SevenNet-0 (machine-learned potential) run on Cr2Co8In5Ga (I4/mmm, No. 139) (remark: doubtful: it relaxed to a cell whose proportions differ from the given one's by over 8%) finished: lowest ω_opt(Γ) (< 0 if imaginary) = -30.19 cm-1
MS0 run on Co5NiO8 (F-43m, No. 216) finished: magnetization M = 1.42 μB/atom
DFT-LDA run on InAlBAs3 (P3m1), P3m1 order with 50% unlike pairs finished: calculated VBM–CBM gap = 0.00 eV
PBEsol+DMFT run on Ir5CoAl4 (P4/mmm, No. 123), +1% biaxial (001) strain at constant perpendicular cell length finished: maximum long-time d-shell magnetic moment in the paramagnetic phase = 1.852 Bohr magnetons, max. instantaneous d moment = 2.021 Bohr magnetons
r2SCAN+rVV10 run on Ti2Co7 (C2/m, No. 12) (remark: doubtful) finished: magnetization M = 1.06 μB/atom
r2SCAN+rVV10 run on CO2 (R-3c, No. 167), at a pressure of 1 GPa finished: average volume per atom = 12.5 Å³ per atom; vs measured: CO2 (Pa-3) at ambient pressure: volume = 14.82 Å³/atom (150 K, diffraction)
DFT (PBEsol) run on delafossite LaCuO2 (R-3m, No. 166) finished: electron band mass = 0.74 m0
SevenNet-l3i5 (machine-learned potential) run on Hf2TiVO8 (Immm, No. 71) finished: total-energy difference E − E(ordered Imm2) = 5.555 meV per atom
rev-vdW-DF2 run on TaV2S4Se2 (P3m1) finished: magnetization M = 0.17 μB/atom
MS0 run on SnPt3S3Se5 (Pm, No. 6), (001) in-plane biaxial strain of +2% finished: calculated direct band gap = 0.777 eV
HSE06 hybrid DFT run on Pb4SSeTe2 (Imma, No. 74), Imma ordering, 46% unlike pairs finished: total-energy difference E − E(ordered Cmmm) = -42.26 meV per atom
HSE06 hybrid DFT run on MgCdSe2 (P-4m2) finished: calculated VBM–CBM gap = 2.43 eV